DFT results

Formula  Space group  System  Theory  Remark  Result  experimental value
Cu3Si2  R-3m, rhombohedral  +2.25% [0001]/[1-100] shear strain  PBEsol  -  N(E) within ~0.2 eV of EF 0.269 states/eV per atom; E_strain 1.248 meV/atom; shear stress σs 1.438 GPa  -
TiRhP  F-43m, cubic  -  PET-OMat-S (machine-learned potential)  -  average volume per atom 16 A^3/atom  -
NaZr2AsTe2  R-3m, rhombohedral  -  BEEF-vdW  -  E_f -1.0 eV atom⁻¹  -
CO2  I-4m2, tetragonal  -  PBEsol  -  average volume per atom 8 A^3/atom  CO2 (Pa-3): volume 14.82 Å³/atom (150 K, diffraction)
Sc3C  R-3m, rhombohedral  -  PBEsol  -  elastic stiffness constant C13 26.35 GPa; elastic stiffness constant C33 134.9 GPa; elastic stiffness constant C44 10.01 GPa; unscreened plasma energy averaged over polarisation directions 2.352 eV; Drude plasma frequency for light polarized in the basal plane 2.431 eV; intraband plasma energy for polarisation parallel to the c axis 2.186 eV  -
MnCr2S4  P-1, triclinic  cell parameters taken from MnCr2Se4  PET-OMat-S (machine-learned potential)  doubtful  highest Γ-point phonon frequency of the simulation cell 294.9 1/cm  -
CsRbSe  P42/mmc, tetragonal  -  r2SCAN  without LO-TO splitting  maximum zone-center phonon frequency (no LO-TO splitting) 107 1/cm  -
ZrNiZnAl  P-6m2  -  PBEsol  -  lowest zone-center optical phonon frequency (negative if imaginary) 123.4 1/cm; ab-plane electron-phonon resistivity at 300 K 34.19 uOhm cm; phonon-induced electrical resistivity in the c direction at 300 K 43.07 uOhm cm; e-ph coupling constant 0.239; electron MFP at 300 K 8.083 nm  -
TiZr5N6  P4/mmm, tetragonal  -  LDA  -  average volume per atom 11 A^3/atom  -
NbPt4  I4/m, tetragonal  -  PBEsol  -  elastic stiffness constant C33 387.9 GPa; elastic stiffness constant C44 136.8 GPa; Poisson's ratio (Voigt–Reuss–Hill average) 0.332; isotropic aggregate VP 4.714 km/s; isotropic aggregate VS 2.362 km/s; θD from the mean sound velocity 317.5 K  -
Cs2P2SO5  Imm2, orthorhombic  -  HSE06  -  mass density 2.898 g/cm^3; avg. NN distance rNN 1.939 Å; unit-cell parameter a 6.840 Å; b-axis lattice constant 8.658 Å; cell parameter along the c axis 8.511 Å; average nearest-neighbor distance for sulfur atoms 2.130 Å  -
Cs2ThI2Br4  C2/m  -  HSE06+BSE  doubtful  binding energy Eb of the lowest-energy direct exciton 1.481 eV; excitation energy of the lowest-lying bright excitonic state 3.503 eV; refractive index at 589 nm including excitonic effects 2.044  -
Ta2WRu2  I4mm, tetragonal  -  HSE06  doubtful: it includes the strain energy of another functional's geometry  E_f -0.2 eV atom⁻¹  -
ZrNbGa2Sb2  P4mm  -  HSE06  -  lowest zone-center optical phonon frequency (negative if imaginary) 79.94 1/cm  -
Li4SrAs2  R-3m, rhombohedral  -  PBEsol  -  lowest zone-center optical phonon frequency (negative if imaginary) 89.35 1/cm  -
Hf3ZrGa2C2  P3m1  -  PBEsol  -  intrinsic resistivity at 300 K 19 uOhm cm  -